Simulation summary

With DFT-PBE, we obtain for VNbCN (Pmm2, no. 25) a theoretical band gap of 0.00 eV.
Calculations on GeSi3 (Pmn2_1, no. 31) (+1.5% equibiaxial strain in (001)) with DFT-r2SCAN yield a theoretical band gap of 0.50 eV.
Calculations on LiMn2O3 (C2/c, no. 15) (+3% equibiaxial strain in (100)) with DFT-PBEsol (remark: not the ground state) yield a theoretical band gap of 0.00 eV.
Calculations on MnRuAs (P-62m, no. 189) (-3% equibiaxial strain in (0001)) with DFT (LDA) yield a theoretical band gap of 0.00 eV.
With rev-vdW-DF2, we obtain for Cu2WS4 (P-42m) (-3% biaxial strain in the (001) plane) a theoretical band gap of 1.18 eV. Experiment gives unstrained Cu2WS4 (I-42m) a band gap of 2.1 eV (powder, diffuse reflectance).
With DFT-PBE, we obtain for Hf3ZrO8 (Amm2, no. 38) a theoretical band gap of 4.44 eV.
Calculations on a sheet of TiSnSe4 (+3.2% in-plane biaxial strain) with r2SCAN+SOC yield a theoretical band gap of 0.00 eV.
With DFT-PBE, we obtain for Sr2Hf7O16 (R-3) (-2.25% biaxial strain in the (0001) plane) a theoretical band gap of 4.43 eV.
With DFT-PBEsol, we obtain for Ge2Bi2Te5 (Cm) (+3% biaxial strain in the (010) plane) a theoretical band gap of 0.30 eV.
Calculations on 2H-CuScO2 (P63/mmc) (-1% biaxial strain in the (0001) plane) with DFT-PBEsol yield a theoretical band gap of 2.26 eV. In the lab, unstrained CuScO2 (phase not stated) shows an optical gap of 3.3 eV.
With DFT-PBE, we obtain for LaYAl2O6 (P4/mmm) a theoretical band gap of 3.19 eV.
Calculations on gamma-P3N5 (Imm2) (at 2 GPa) with HSE06@PBE yield a theoretical band gap of 4.15 eV. In the lab, P3N5 (amorphous) shows an optical gap of 5.1 eV (film, approximate value).
With HSE06@PBE, we obtain for Ba2F2ClI (P4mm, no. 99) (ε = +1% along [110], all other strain components zero) a theoretical band gap of 5.52 eV.
With DFT-PBEsol, we obtain for Cs2NaMnF6 (Fm-3m, no. 225) a theoretical band gap of 0.00 eV.
Calculations on Zn3SSeTe (P3m1, no. 156) (-1% equibiaxial strain in (0001)) with PBEsol+D3 yield a theoretical band gap of 0.24 eV.
Calculations on alpha-NaOH (Cmcm) (+4.5% biaxial strain in the (001) plane, other dimensions held) with SCAN yield a theoretical band gap of 3.27 eV.
Calculations on V5B2Si T2 phase (ε = +2% along [110], all other strain components zero) with DFT-PBE yield a theoretical band gap of 0.00 eV.
Calculations on Sr2ZrRuO6 (Pmm2, no. 25) with DFT-PBE yield a theoretical band gap of 0.00 eV.
With PBEsol0, we obtain for cubic SrTiO3 (Pm-3m, no. 221) a theoretical band gap of 3.92 eV. In experiments on it, the band gap is 3.25 eV (perovskite, ellipsometry).
With HSE06@PBE, we obtain for a sheet of WSSe (-2.4% biaxial strain in its plane) a theoretical band gap of 2.19 eV.
With HSE06@PBE, we obtain for In2SeS (Pm, no. 6) (under biaxial strain of +2.4% in the (001) plane, other dimensions fixed) a theoretical band gap of 0.76 eV.
With DFT-r2SCAN, we obtain for ZrGe2SiO8 (C2, no. 5) (C2 configuration, 100% heteroatomic pairs) a theoretical band gap of 5.11 eV.
With DFT-PBEsol, we obtain for Zn2SSe (R3m, no. 160) a theoretical band gap of 1.42 eV.
Calculations on HgZn3S2Se2 (Cm, no. 8) with DFT (LDA) yield a theoretical band gap of 0.30 eV.